| compound | symmetry | case | observed | theory | bulk modulus K [GPa] |
|---|---|---|---|---|---|
| BeHg3Zn2Se6 | Cm | - | - | PET-MAD-S 1.6+D3(BJ) (machine-learned potential) | 56 |
| Li2O | Fm-3m | - | bulk modulus = 90 GPa (anti-fluorite) | PBE+D4 | 82 |
| Cu5NiSn2 | Pmm2 | - | - | MACE-MPA-0 (machine-learned potential) | 117 |
| WTiCGe | R3m | - | - | PET-MAD-S 1.6 (machine-learned potential) | 146 |
| La2Ru3Pt3B4 | P6/mmm | - | - | PET-OMat-S (machine-learned potential) | 198 |
| HfTa2NbN4 | Cmmm | - | - | PET-MAD-S 1.6 (machine-learned potential) | 260 |
| InBSb2 | P3m1 | - | - | PET-OMat-S (machine-learned potential) | 48 |
| BaTiO3 (barium titanate) | Pm-3m | on the lattice of BaTaO3 | unstrained BaTiO3 (cubic perovskite, Pm-3m): bulk modulus = 200 GPa | DFT-PBEsol | 126 |
| Hf2TaC3 | P-3m1 | - | - | SevenNet-l3i5 (machine-learned potential) | 266 |
| AlSb (aluminum antimonide) | - | - | bulk modulus = 59.2 GPa | MACE-MPA-0 (machine-learned potential) | 54 |
| YIn3N4 | Pm-3m | - | - | DFT-PBE | 153 |
| B3 lithium chloride | - | - | LiCl (rock salt, Fm-3m): bulk modulus = 31.53 GPa (single crystal, from stiffness constants) | DFT-PBEsol | 26 |
| TiAl12 | Im-3 | - | - | SevenNet-0 (machine-learned potential) | 77 |
| AuSbSn2 | P-3m1 | - | - | DFT-PBE | 56 |
| CsCl-type ruthenium aluminide | - | - | bulk modulus = 208 GPa (polycrystal, experimental column of Table 8) | DFT-PBE | 205 |
| B2 AuTi | Pm-3m | - | - | EAM (force field) | 132 |
| CaZrFe4 | F-43m | - | - | MACE-MPA-0 (machine-learned potential) | 110 |
| Cr2WMoN4 | P3m1 | P3m1 order with 14% unlike pairs | - | MACE-MPA-0 (machine-learned potential) | 374 |
| tetragonal zirconia | - | - | ZrO2 (ZrO2 type, 7-coordinated, P21/c): bulk modulus = 210 GPa | DFT-r2SCAN | 193 |
| SrNiPt | Imma | - | - | SevenNet-0 (machine-learned potential) | 98 |
| wurtzite GaN | P63mc | - | bulk modulus = 210 GPa (hexagonal, Voigt average of measured single-crystal stiffnesses) | DFT-PBEsol | 193 |
| ordered Ge0.2Si0.8C | I-4m2 | - | - | PET-OMat-S (machine-learned potential) | 198 |
| CoRuNi2Ge4 | Pm | - | - | PET-OMat-S (machine-learned potential) | 150 |
| Nb (niobium) | - | - | bulk modulus = 163.78 GPa (298 K) | r2SCAN+rVV10 | 183 |